Computed values

r²SCAN run on InAl3P2As2 (Pmm2) finished: lowest q = 0 optical phonon frequency ν_opt (minus sign if imaginary) = 68.14 cm-1, Tr(κ_L)/3 at room temperature = 28.13 W/m-K, average lattice thermal conductivity of the isotopically pure crystal at room temperature = 28.17 W/m-K
AM05 run on LaTeF (No. 194) finished: lowest q = 0 optical phonon frequency ν_opt (minus sign if imaginary) = 71.76 cm-1
rev-vdW-DF2 run on 1T-SnSe2 (No. 164), ε_[0001] = -1%, uniaxial finished: lowest q = 0 optical phonon frequency ν_opt (minus sign if imaginary) = 121.5 cm-1, Tr(κ_L)/3 at room temperature = 4.727 W/m-K, κ_ph(300 K) perpendicular to the c axis = 6.457 W/m-K, phonon thermal conductivity along the c-axis at room temperature = 1.268 W/m-K, average lattice thermal conductivity of the isotopically pure crystal at room temperature = 4.797 W/m-K; vs lab value: unstrained SnSe2 (P-3m1): thermal conductivity 6.9 W/(m K) (single crystal, in the basal plane, 300 K, laser flash), thermal conductivity 0.9 W/(m K) (single crystal, along c, 300 K, laser flash)
r²SCAN run on MnCoNi4 (No. 25), at 5 GPa finished: lowest q = 0 optical phonon frequency ν_opt (minus sign if imaginary) = 102.9 cm-1
GGA-PBEsol run on Cd3PBrI2 (Pm), +0.75% uniaxial strain along [010] finished: lowest q = 0 optical phonon frequency ν_opt (minus sign if imaginary) = 23.92 cm-1
HSE run on Nb2CuC (No. 166) finished: lowest q = 0 optical phonon frequency ν_opt (minus sign if imaginary) = 104.9 cm-1
r²SCAN run on Cs2MnCl4Br2 (No. 139) finished: lowest q = 0 optical phonon frequency ν_opt (minus sign if imaginary) = 45.38 cm-1
MACE-MPA-0 (machine-learned potential) run on KNaTl2O2 (Cm) finished: lowest q = 0 optical phonon frequency ν_opt (minus sign if imaginary) = 45.32 cm-1
SevenNet-l3i5 (machine-learned potential) run on Ba2NiSi3 (Pmm2) finished: lowest q = 0 optical phonon frequency ν_opt (minus sign if imaginary) = 57.81 cm-1
GGA-PBEsol run on Sc2HfTe4 (No. 65) finished: lowest q = 0 optical phonon frequency ν_opt (minus sign if imaginary) = 29.59 cm-1
r²SCAN run on Ba3B2Ti3O12 (P-62m), -0.8% biaxial strain in the (0001) plane finished: lowest q = 0 optical phonon frequency ν_opt (minus sign if imaginary) = -189.3 cm-1, orientationally averaged electronic relative permittivity ε_r,∞ = 4.609, zero-frequency electronic refractive index (directional average) = 2.147, Δn (n_e − n_o) = 0.178
rVV10 run on XeCl2 (No. 139) finished: lowest q = 0 optical phonon frequency ν_opt (minus sign if imaginary) = 71.34 cm-1
r²SCAN run on SrCaO2 (R-3m) finished: lowest q = 0 optical phonon frequency ν_opt (minus sign if imaginary) = 142.1 cm-1, Tr(κ_L)/3 at room temperature = 9.022 W/m-K, κ_ph(300 K) perpendicular to the c axis = 9.206 W/m-K, phonon thermal conductivity along the c-axis at room temperature = 8.654 W/m-K, average lattice thermal conductivity of the isotopically pure crystal at room temperature = 9.093 W/m-K
PET-OMat-S (machine-learned potential) run on CoCu8 (No. 139) finished: lowest q = 0 optical phonon frequency ν_opt (minus sign if imaginary) = 145.8 cm-1
r²SCAN run on hexagonal LiO finished: lowest q = 0 optical phonon frequency ν_opt (minus sign if imaginary) = 135.5 cm-1, orientationally averaged electronic relative permittivity ε_r,∞ = 2.878, zero-frequency electronic refractive index (directional average) = 1.696, Δn (n_e − n_o) = 0.303
GGA-PBEsol run on CaHOF (No. 160), -0.8% equibiaxial strain in (0001) finished: lowest q = 0 optical phonon frequency ν_opt (minus sign if imaginary) = 235.9 cm-1, orientationally averaged electronic relative permittivity ε_r,∞ = 2.328, zero-frequency electronic refractive index (directional average) = 1.526
PET-OMat-S (machine-learned potential) run on Rh2MgIn (P4/mmm) finished: lowest q = 0 optical phonon frequency ν_opt (minus sign if imaginary) = 128.0 cm-1
MACE-MPA-0+D3(BJ) (machine-learned potential) run on Hg2GeTe4 (No. 82), applied [001]–[100] shear of +3.38% finished: lowest q = 0 optical phonon frequency ν_opt (minus sign if imaginary) = 31.22 cm-1
GGA-PBEsol run on Fe5Ru (No. 12) finished: lowest q = 0 optical phonon frequency ν_opt (minus sign if imaginary) = 161.7 cm-1
MACE-MPA-0 (machine-learned potential) run on Co2PdPt5 (No. 139) finished: lowest q = 0 optical phonon frequency ν_opt (minus sign if imaginary) = 48.73 cm-1
GGA-PBEsol run on Ti2MoZr6N3 (C2/m), -3% uniaxial strain along [010] finished: lowest q = 0 optical phonon frequency ν_opt (minus sign if imaginary) = 81.66 cm-1
rVV10 run on NbBSe (R-3m), +1.5% uniaxial strain along [1-100] finished: lowest q = 0 optical phonon frequency ν_opt (minus sign if imaginary) = 96.30 cm-1
PET-OMAD-S (machine-learned potential) run on MgBi2O6 (No. 162) finished: lowest q = 0 optical phonon frequency ν_opt (minus sign if imaginary) = 29.03 cm-1, Tr(κ_L)/3 at room temperature = 5.805 W/m-K, κ_ph(300 K) perpendicular to the c axis = 6.511 W/m-K, phonon thermal conductivity along the c-axis at room temperature = 4.393 W/m-K, average lattice thermal conductivity of the isotopically pure crystal at room temperature = 5.817 W/m-K
BEEF-vdW run on Cs2AuBr (No. 123) finished: lowest q = 0 optical phonon frequency ν_opt (minus sign if imaginary) = 31.41 cm-1
r²SCAN run on Sr2ZrTiO6 (No. 12), (001)-plane biaxial strain: +1.6%, cell clamped out of plane finished: lowest q = 0 optical phonon frequency ν_opt (minus sign if imaginary) = 39.33 cm-1, orientationally averaged electronic relative permittivity ε_r,∞ = 4.857, zero-frequency electronic refractive index (directional average) = 2.204
r²SCAN run on Ag2P2O7 (No. 12), applied [001]–[010] shear of +2.25% finished: lowest q = 0 optical phonon frequency ν_opt (minus sign if imaginary) = 57.43 cm-1
GGA-PBEsol run on AlCuN (No. 129), at 12 GPa finished: lowest q = 0 optical phonon frequency ν_opt (minus sign if imaginary) = 111.4 cm-1
HSE run on MgLuCu3Ag (No. 160) finished: lowest q = 0 optical phonon frequency ν_opt (minus sign if imaginary) = 83.31 cm-1
PET-MAD-S 1.6 (machine-learned potential) run on BaAu3B2 (No. 191) finished: lowest q = 0 optical phonon frequency ν_opt (minus sign if imaginary) = 13.93 cm-1
r2SCAN+D3(BJ)-ATM run on RbNaAuBi (No. 40) finished: lowest q = 0 optical phonon frequency ν_opt (minus sign if imaginary) = 27.65 cm-1
MACE-MPA-0 (machine-learned potential) run on InB3P2As2 (No. 38) finished: lowest q = 0 optical phonon frequency ν_opt (minus sign if imaginary) = 69.33 cm-1
PET-OMat-S (machine-learned potential) run on cubic Cs2HfBr6 finished: lowest q = 0 optical phonon frequency ν_opt (minus sign if imaginary) = 19.78 cm-1